We ran r2SCAN+rVV10 on Sr$_6$In$_2$O in Fm$\bar{3}$m, cubic and found that its shear modulus is 13 GPa and its Young's modulus is 34 GPa.
We ran r2SCAN on BaPd$_2$Zn$_2$ in Fddd, orthorhombic and found that its shear modulus is 10 GPa and its Young's modulus is 28 GPa.
When TmPtCuSi$_2$ in I$\bar{4}$m2, tetragonal is calculated with r2SCAN, the shear modulus is 66 GPa and the Young's modulus is 173 GPa.
When ZnAl$_2$SnN$_4$ in I$\bar{4}$2m, tetragonal is calculated with r2SCAN, the shear modulus is 96 GPa and the Young's modulus is 245 GPa.
We ran r2SCAN+rVV10 on Sm3GaO6 in Cmc21 and found that its shear modulus is 62 GPa and its Young's modulus is 163 GPa.
We ran r2SCAN on SrCaAg2 in Pmma and found that its shear modulus is 15 GPa and its Young's modulus is 38 GPa.
When KHoSe$_2$ in R$\bar{3}$m, rhombohedral is calculated with r2SCAN+rVV10, the shear modulus is 28 GPa and the Young's modulus is 70 GPa.
We ran r2SCAN on Ca$_2$SiO$_4$ in Fd$\bar{3}$m, cubic and found that its shear modulus is 81 GPa and its Young's modulus is 205 GPa. When Ca2SiO4 (phase not stated) is measured, the Young's modulus is 140 GPa.
We ran r2SCAN+rVV10 on Ca$_2$ZnSi$_2$O$_7$ in P$\bar{4}$2$_1$m, tetragonal and found that its shear modulus is 42 GPa and its Young's modulus is 111 GPa.
When CaSnO$_3$ in R$\bar{3}$, rhombohedral is calculated with r2SCAN, the shear modulus is 61 GPa and the Young's modulus is 160 GPa. In experiments on CaSnO3 (Pnma), the shear modulus is 89.3 GPa (powder, ultrasonic interferometry).
We ran r2SCAN on LaAgSi$_2$ in Cmcm, orthorhombic and found that its shear modulus is 57 GPa and its Young's modulus is 143 GPa.
When Pu$_2$Ni$_2$In in P4/mbm, tetragonal is calculated with r2SCAN, the shear modulus is 36 GPa and the Young's modulus is 96 GPa.
When CaZrPt$_2$As$_2$ in P6$_3$/mmc, hexagonal is calculated with r2SCAN, the shear modulus is 35 GPa and the Young's modulus is 95 GPa.
We ran r2SCAN on Ba$_4$CoO$_6$ in R$\bar{3}$c, rhombohedral and found that its shear modulus is 41 GPa and its Young's modulus is 105 GPa.
When Sc$_2$PCl$_2$ in P$\bar{3}$m1, trigonal is calculated with r2SCAN, the shear modulus is 17 GPa and the Young's modulus is 43 GPa.
When ScCrTeO$_6$ in P$\bar{3}$1c, trigonal is calculated with r2SCAN+U, the shear modulus is 97 GPa and the Young's modulus is 246 GPa.
When beta-La$_2$WO$_6$ is calculated with r2SCAN, the shear modulus is 47 GPa and the Young's modulus is 126 GPa.
When Ag$_2$TeO$_3$ in P2$_1$/c, monoclinic is calculated with r2SCAN+rVV10, the shear modulus is 11 GPa and the Young's modulus is 30 GPa.
We ran r2SCAN on HfTaGe in I4/mmm and found that its shear modulus is 75 GPa and its Young's modulus is 196 GPa.
When Y$_2$Cd in I4/mmm, tetragonal is calculated with r2SCAN, the shear modulus is 29 GPa and the Young's modulus is 74 GPa.
We ran PBEsol on Ru$_2$VGa in Fm$\bar{3}$m, cubic and found that its shear modulus is 123 GPa and its Young's modulus is 319 GPa.
We ran r2SCAN on Mn$_6$Ga$_2$C in Fm$\bar{3}$m, cubic and found that its shear modulus is 66 GPa and its Young's modulus is 164 GPa.
When Ti$_6$VGa$_5$ in P2/m, monoclinic is calculated with r2SCAN, the shear modulus is 68 GPa and the Young's modulus is 172 GPa.
When ZrTa3N6 in P21/m is calculated with r2SCAN, the shear modulus is 150 GPa and the Young's modulus is 386 GPa.